Crystal; Symmetry; lab value; Method; Result
KC₂O₄N₅·2H₂O; P1; -; r2SCAN+rVV10 shifted to the HSE06 gap; "refractive index at 589 nm (at 51° from a) 1.43; refractive index at 589 nm (at 29° from c) 1.90; refractive index at 589 nm (at 29° from b) 1.99"
O3 Te1; P6₃22; -; r2SCAN shifted to the HSE06 gap; "refractive index at 589 nm (across c) 2.32; refractive index at 589 nm (along c) 2.37"
F8 Tl3 U1; I4/mmm; -; r2SCAN+U shifted to the HSE06 gap; "refractive index at 589 nm (across c) 1.81; refractive index at 589 nm (along c) 1.80"
Br2 Cl4 Rb2 Zr1; I4/mmm; -; r2SCAN+rVV10 shifted to the HSE06 gap; "refractive index at 589 nm (across c) 1.85; refractive index at 589 nm (along c) 1.91"
RbIBr4; C2/c; -; r2SCAN+rVV10 shifted to the HSE06 gap; "refractive index at 589 nm (at 12° from c) 2.28; refractive index at 589 nm (along b) 2.47; refractive index at 589 nm (at 20° from a) 2.86"
B2 Cu2 O6 Sr1; I-42m; -; r2SCAN shifted to the HSE06 gap; "refractive index at 589 nm (across c) 1.84; refractive index at 589 nm (along c) 1.61"
Ag1 Ga1 Mg1 Te3; Cm; -; r2SCAN+rVV10 shifted to the HSE06 gap; "refractive index at 589 nm (along b) 2.78; refractive index at 589 nm (along a) 3.11; refractive index at 589 nm (perpendicular to the ab plane) 3.25"
Sr4PdTi3O12; P-1; -; r2SCAN shifted to the HSE06 gap; "refractive index at 589 nm (along c) 2.52; refractive index at 589 nm (at 31° from a) 2.58; refractive index at 589 nm (at 31° from b) 2.58"
Na2SrV4O12; P4/nbm; -; r2SCAN shifted to the HSE06 gap; "refractive index at 589 nm (across c) 1.97; refractive index at 589 nm (along c) 1.98"
As1 Ba1 H1 Zn1; P3m1; -; r2SCAN shifted to the HSE06 gap; "refractive index at 589 nm (across c) 3.98; refractive index at 589 nm (along c) 3.07"
CsLaZnTe3; Cmcm; -; r2SCAN+rVV10 shifted to the HSE06 gap; "refractive index at 589 nm (along a) 2.82; refractive index at 589 nm (along b) 2.60; refractive index at 589 nm (along c) 2.83"
Cu1 H2 Na5 O4; Pnma; -; r2SCAN shifted to the HSE06 gap; "refractive index at 589 nm (along a) 1.67; refractive index at 589 nm (along b) 1.68; refractive index at 589 nm (along c) 1.67"
F6 Fr1 In1 Ni1; Imma; -; r2SCAN+U shifted to the HSE06 gap; "refractive index at 589 nm (along a) 1.54; refractive index at 589 nm (along b) 1.52; refractive index at 589 nm (along c) 1.53"
Bi2 Nd1 S6 Tl3; C2/m; -; r2SCAN+rVV10 shifted to the HSE06 gap; "refractive index at 589 nm (at 48° from a) 3.83; refractive index at 589 nm (along b) 3.84; refractive index at 589 nm (at 30° from c) 3.87"
S3 V2; P2₁/m; -; r2SCAN shifted to the HSE06 gap; "refractive index at 589 nm (along b) 3.30; refractive index at 589 nm (at 24° from a) 3.63; refractive index at 589 nm (at 37° from c) 4.70"
C₁₄H₁₂CdN₆O₂S₂; P2₁/c; -; r2SCAN+rVV10 shifted to the HSE06 gap; "refractive index at 589 nm (at 42° from c) 1.66; refractive index at 589 nm (along b) 1.99; refractive index at 589 nm (at 21° from a) 1.99"
Y2Zr2O5Se2; I4/mmm; -; r2SCAN shifted to the HSE06 gap; "refractive index at 589 nm (across c) 2.39; refractive index at 589 nm (along c) 2.38"
TaOF3; P42/mnm; -; r2SCAN+rVV10 shifted to the HSE06 gap; "refractive index at 589 nm (across c) 1.66; refractive index at 589 nm (along c) 2.01"
F7 Fr3 U1; Cm; -; r2SCAN+U shifted to the HSE06 gap; "refractive index at 589 nm (at 15° from a) 1.53; refractive index at 589 nm (at 25° from c) 1.53; refractive index at 589 nm (along b) 1.54"
Cs2 F6 Rh1; I4/mmm; -; r2SCAN shifted to the HSE06 gap; "refractive index at 589 nm (across c) 1.60; refractive index at 589 nm (along c) 1.56"
Cl6 Hg1 Rb1 Tl1; P312; -; r2SCAN+rVV10 shifted to the HSE06 gap; "refractive index at 589 nm (across c) 1.86; refractive index at 589 nm (along c) 1.84"
Ba2GaNbO6; R-3m; -; r2SCAN shifted to the HSE06 gap; "refractive index at 589 nm (across c) 2.11; refractive index at 589 nm (along c) 2.14"
In2 Ra1 Te4; I422; -; r2SCAN+rVV10 shifted to the HSE06 gap; "refractive index at 589 nm (across c) 2.95; refractive index at 589 nm (along c) 3.32"
CaIn2F8; C2/m; -; r2SCAN shifted to the HSE06 gap; "refractive index at 589 nm (along b) 1.46; refractive index at 589 nm (at 30° from c) 1.46; refractive index at 589 nm (at 17° from a) 1.49"
Br4 K1 Ni1 Rb1; P2₁/m; -; r2SCAN+U+rVV10 shifted to the HSE06 gap; "refractive index at 589 nm (nearly perpendicular to the bc plane) 1.76; refractive index at 589 nm (along b) 1.77; refractive index at 589 nm (at 9° from c) 1.81"
SrFe2F6; C2/m; -; r2SCAN+U shifted to the HSE06 gap; "refractive index at 589 nm (at 3° from c) 1.48; refractive index at 589 nm (along b) 1.49; refractive index at 589 nm (nearly perpendicular to the bc plane) 1.49"
Bi2 Te3; R-3c; "Bi2 Te3 (R-3m): refractive index = 9.2 (single crystal, at 11000 nm, 118 K, infrared); Bi2 Te3 (phase not stated): refractive index = 9.2 (single crystal, in the basal plane, over 8-14 um wavelength)"; r2SCAN shifted to the HSE06 gap + SOC; "refractive index at 589 nm (across c) 3.70; refractive index at 589 nm (along c) 3.40"
Ge1 O1 Se2 Sr1; P2₁2₁2₁; -; r2SCAN shifted to the HSE06 gap; "refractive index at 589 nm (along a) 2.15; refractive index at 589 nm (along b) 2.35; refractive index at 589 nm (along c) 2.29"
S6 U1 Zr2; P-31m; -; r2SCAN+rVV10 shifted to the HSE06 gap; "refractive index at 589 nm (across c) 3.77; refractive index at 589 nm (along c) 2.41"
Be1 Cd1 S2; Pmc2₁; -; r2SCAN shifted to the HSE06 gap; "refractive index at 589 nm (along a) 2.32; refractive index at 589 nm (along b) 2.42; refractive index at 589 nm (along c) 2.40"
BaLaAgSeS2; Cmcm; -; r2SCAN+rVV10 shifted to the HSE06 gap; "refractive index at 589 nm (along a) 2.63; refractive index at 589 nm (along b) 2.55; refractive index at 589 nm (along c) 2.58"
Cr1 O7 P2; P2₁/c; -; r2SCAN+U shifted to the HSE06 gap; "refractive index at 589 nm (at 30° from a) 2.08; refractive index at 589 nm (along b) 2.37; refractive index at 589 nm (at 50° from c) 2.79"